* FeOCl·H2O in P21: r²SCAN volume 13.9 A^3/atom
* YPd6In in P4/mmm: PBE shear modulus 45.6 GPa, Young modulus 123 GPa
* Bi3LaCa3 in R3c: r2SCAN+rVV10 calculated density 6.46 g cm⁻³, E_hull (compound itself excluded from the hull) -19 meV/atom, cohesive energy E_c 3.79 eV atom⁻¹
* TlAu2C3N3 in Cm: r²SCAN calculated minimum vertical gap between the valence and conduction bands 2.62 eV
* Zn4ZrLi3 in I-42d: r²SCAN ΔE_f -0.19 eV atom⁻¹
* WNiLa2O6 in P-1: r2SCAN+U ΔE_f -2.79 eV atom⁻¹
* HfSi3C4 in P3m1: PBE magnetic moment per atom 0.00 Bohr magnetons per atom
* AlZrCo2 in Fm-3m: PBE volume 14.0 A^3/atom
* UIrGe in P-62m: r²SCAN volume 18.6 A^3/atom
* CrBaS2 in P4/nmm: PBE calculated minimum vertical gap between the valence and conduction bands 0.11 eV
* SrNaSb in F-43m: r²SCAN calculated density 3.47 g cm⁻³, E_hull (compound itself excluded from the hull) 51 meV/atom, cohesive energy E_c 2.79 eV atom⁻¹
* NiLaSb in P6_3/mmc, compare: mixture: LDA against the same mixture ΔE_LDA vs. competing-phase mixture -48 meV/atom
* U3Rb2O10 in I4/mmm: r²SCAN ΔE_f -2.96 eV atom⁻¹
* Hf3B4As in P-6m2: r²SCAN compression modulus 215 GPa
* K2CoCrS4 in C2: r²SCAN ΔE_f -1.01 eV atom⁻¹
* Mn5O9 in P2/m: r2SCAN+U ΔE_f -1.85 eV atom⁻¹
* AuCuLi2O4 in P4_2/mnm: r²SCAN calculated minimum vertical gap between the valence and conduction bands 1.21 eV
* silver indium telluride chalcopyrite: HSEsol calculated minimum vertical gap between the valence and conduction bands 0.96 eV, calculated density 6.04 g cm⁻³, E_hull (compound itself excluded from the hull) -52 meV/atom; vs measured: smallest direct gap = 1.12 eV (300 K, absorption), density = 6.05 g/cm³ (chalcopyrite, 298 K)
* RuCrGdB6 in Imm2: r²SCAN largest atom-resolved magnetic moment 6.98 μ_B, magnetisation μ_0M 0.75 T, magnitude of the spin polarization at the Fermi level 3 %
* TaLa2SbO8 in P-1: HSE06 volume 13.5 A^3/atom
* Ge3Mo4Se11 in P3: r2SCAN+D4 calculated density 5.59 g cm⁻³, E_hull (compound itself excluded from the hull) 47 meV/atom
* CoCe2BaS5 in I4/mcm: r²SCAN largest atom-resolved magnetic moment 2.23 μ_B
* Bi5MnCe3 in P6_3/mcm: PBE volume 28.8 A^3/atom; vs measured: volume = 28.70 Å³/atom (193 K, diffraction)
* LuAlF6 in Fm-3m: r²SCAN volume 15.3 A^3/atom